Benchmark for AlTeI7 (Pc)

Volume. In the lab it is 45.50 Å³/atom (diffraction). Calculations give 46.51 Å³/atom with r2SCAN+D4.